Computed values

According to GFN1-xTB (tight binding), rutile RuO2 has a volume per atom of 10.6 Å³/atom. Measurements on it find a volume of 10.45 Å³/atom (diffraction). According to OFR2, InAl3P4 in Amm2, #38 (+2% biaxial strain parallel to (100)) has a volume per atom of 22.1 Å³/atom. At the DFT-r2SCAN level, cubic Mg2Ge (+1% biaxial strain parallel to (111)) shows a volume per atom of 21.7 Å³/atom. At the r²SCAN+D3(BJ) level, C18H10Te2 in P21/c shows a volume per atom of 11.5 Å³/atom. At the optPBE-vdW level, AgIn3As2Te2 in P-4m2, #115 shows a volume per atom of 32.7 Å³/atom. According to r²SCAN+rVV10, BaPt3Si in P4/nmm, #129 has a volume per atom of 19.5 Å³/atom. At the PET-OMAD-S (machine-learned potential) level, NbVRu4Zn2 in P4/mmm, #123 (uniaxial strain ε = -1% along [110]) shows a volume per atom of 13.6 Å³/atom. According to r²SCAN+D3(BJ), Zr2TiPtS8 in P2/m, #10 (uniaxial strain ε = +3.6% along [010]) has a volume per atom of 21.3 Å³/atom. According to PET-MAD-S 1.6+D3(BJ) (machine-learned potential), Al2H2FBr3 in P3m1, #156 has a volume per atom of 15.2 Å³/atom. According to DFT-HSE06, HfZrSi4C6 in Cm, #8 (+2% biaxial strain parallel to (001)) has a volume per atom of 12.2 Å³/atom. According to MS1, Cs2MnI6 in Fm-3m, #225 has a volume per atom of 44.9 Å³/atom. At the DFT-r2SCAN level, KOsAlH6 in P312, #149 shows a volume per atom of 11.5 Å³/atom. At the DFT-PBEsol level, Pd8Ni3Pt in P1 shows a volume per atom of 13.8 Å³/atom. At the DFT-HSE06 level, Hf5S4 in I4/m, #87 shows a volume per atom of 19.6 Å³/atom. According to DFT-PBEsol, Co6PtNi2 in P-3m1 has a volume per atom of 11.1 Å³/atom. According to CHGNet 0.3.0 (machine-learned potential), Co6TiSi4 in P-6m2, #187 (pressure: 2 GPa) has a volume per atom of 11.6 Å³/atom.